Within SevenNet-0 (machine-learned potential), Ta₂WO₈ in Cm, no. 8 (+2.25% biaxial strain in the (001) plane) (remark: without LO-TO splitting) is found to have a highest zone-center phonon of 780 cm-1.
In experiments on InSe (gamma (layered), R3m), the highest zone-centre phonon is 227 cm⁻¹ (Raman). InSe in Pnnm was studied in PET-OMAD-S (machine-learned potential) (remark: without LO-TO splitting), where its highest zone-center phonon equals 220 cm-1.